Calculated properties

titanium nitride Ti3N4 [R-3m] | HSE06 | calculated lowest direct band-gap energy E_dir: 0.570 eV
Zn2Mg2S3Se [R3m], fixed Cd2Zn2S3Se cell | r2SCAN | calculated lowest direct band-gap energy E_dir: 2.179 eV
sodium yttrium sulfide NaYS2 [R3m] | rSCAN | calculated lowest direct band-gap energy E_dir: 3.420 eV
cinnabar-type HgSe, +3% (11-20) biaxial strain | r²SCAN+D3(BJ)-ATM | calculated lowest direct band-gap energy E_dir: 1.324 eV [experiment: unstrained HgSe (F-43m): band gap = 0.0 eV (zero-gap material)]
SnHg2GeP4 [I-4] | GW (G0W0 from HSE06) | calculated lowest direct band-gap energy E_dir: 0.633 eV
silver indium gallium telluride Ag2InGaTe4 [I-4] | RS-DDH+SOC | calculated lowest direct band-gap energy E_dir: 0.677 eV [experiment: AgGa0.5In0.5Te2 (alloy, I-42d): band gap = 1.14 eV (film, optical absorption)]
alpha-SnSe [Pnma], [100] axis strained uniaxially by -1.6% | evGW@r²SCAN | calculated lowest direct band-gap energy E_dir: 1.336 eV [experiment: unstrained SnSe (orthorhombic layered Pmcn, Pnma): smallest direct gap = 1.05 eV (300 K, polarised white-light reflection/transmission)]
TaK3Se3S [Cm] | r²SCAN+D3(BJ) | calculated lowest direct band-gap energy E_dir: 3.041 eV